DFT results

orthorhombic tantalum gallium boride (Ta3GaB3) [Imm2]; GAM (remark: doubtful: it relaxed to a cell whose proportions differ from the given one's by over 8%); energy of formation: -0.59 eV/atom
cubic Li3NaCl3Br [Pm-3m]; BEEF-vdW; volume: 19.7 Å³/atom
cubic LiRbSO4 [F-43m]; GGA-PBEsol; volume: 16.4 Å³/atom; vs experiment: LiRbSO4 (P21/c): volume 15.01 Å³/atom (diffraction)
rhombohedral intermetallic WAl5 [R32], uniaxial [1-100] strain of +3.6%, laterally clamped; SCAN; density of states within about 0.2 eV of the Fermi level: 0.247 states/eV per atom
Ti2Bi [I4/mmm], +2% biaxial strain in the (100) plane; MS0; density of states within about 0.2 eV of the Fermi level: 1.064 states/eV per atom
monoclinic potassium magnesium bismuth oxide (K3Mg2BiO6) [C2/m]; r²SCAN; calculated band gap: 2.59 eV
rhombohedral intermetallic CdRh2In [R-3m], same cell size and shape as MnRh2In; GGA-PBEsol; density of states within about 0.4 eV of the Fermi level: 0.343 states/eV per atom; highest zone-centre vibration of the computed cell: 228.9 cm⁻¹
Sn2TeS6 [P-31m]; rVV10; hole mass (harmonic mean over directions): 0.780 m_e; shear modulus (Hill average): 17.97 GPa; Young's modulus (Hill average): 45.85 GPa; elastic constant C11: 100.6 GPa; elastic constant C12: 33.65 GPa; elastic constant C13: 16.22 GPa
orthorhombic lanthanum bismuth aluminum oxide (LaBiAl2O6) [Imm2], uniaxial [100] strain of +3%, laterally clamped; SevenNet-0 (machine-learned potential); lowest optical phonon at the zone centre (negative if imaginary): -34.49 cm⁻¹
Zr3S4Te2 [P-3m1], at 1.5 GPa; LDA+SOC; calculated band gap: 0.00 eV
monoclinic OsRb2O2F4 [C2/m]; GGA-PBEsol; energy of formation: -2.06 eV/atom
hexagonal intermetallic TiWAl [P6_3/mmc]; MS2; calculated band gap: 0.00 eV
tetragonal barium rhodium arsenide (BaRh2As2) [I4/mmm], same cell size and shape as BaRh2P2; HISS (remark: without LO-TO splitting); top optical phonon: 303 cm-1
orthorhombic Nb3SnC2Ge2 [Pmm2]; SOGGA; energy of formation: 0.44 eV/atom
cubic Li6SbO5I [F-43m]; r2SCAN+D3(BJ)-ATM (remark: without LO-TO splitting); top optical phonon: 752 cm-1
monoclinic intermetallic W5Ru3 [Pm], same cell size and shape as W5Mo3; DFT-LDA; density of states within about 0.2 eV of the Fermi level: 0.906 states/eV per atom
NaRuF6 [R-3], -0.5% biaxial strain in the (0001) plane; PBEsol+DMFT; largest lasting moment of a d shell in the paramagnet: 2.603 μB; largest instantaneous moment of a d shell: 2.837 μB
tetragonal intermetallic Sr4MgAg [P4/mmm]; MACE-MPA-0 (machine-learned potential); elastic constant C44: 12.21 GPa; Poisson's ratio (Hill average): 0.256; longitudinal speed of sound in a polycrystal: 3.089 km/s; transverse speed of sound in a polycrystal: 1.770 km/s; elastic Debye temperature: 170.1 K
Ca3GeF2 [Cmcm], on the lattice of Ca3SnF2; r²SCAN; mean distance to the nearest neighbour: 2.471 Å; mean distance from the Ge site to its 8 nearest neighbours: 3.365 Å
monoclinic Sn2Ge3Se2Te3 [Cm]; r²SCAN; mean electron mass: 0.17 m_e
NbMo2Al [Ama2]; WC; density of states within about 0.2 eV of the Fermi level: 0.694 states/eV per atom
tetragonal intermetallic Ti2Ru3 [I4/mmm]; WC; density of states within about 0.2 eV of the Fermi level: 0.805 states/eV per atom
cubic zirconium manganese cobalt germanide (ZrMnCoGe) [F-43m], ε_biax = +1.5% in the (001) plane; r²SCAN; volume: 13.8 Å³/atom
rhombohedral intermetallic Ti2Ru3Ni [R-3m]; HSE; calculated band gap: 0.00 eV